First-principles data

## Ba3In2O6 (I4/mmm), -2% biaxial strain in the (110) plane
HSE06 hybrid DFT results
calculated E_gap: 2.10 eV
experiment: unstrained Ba3In2O6 (tetragonal, I4/mmm): band gap 2.8 eV (powder)

## tetragonal Cs2SeF2Cl4 (I4/mmm, tetragonal), +0.75% uniaxial strain along [110]
DFT-LDA results
calculated E_gap: 2.06 eV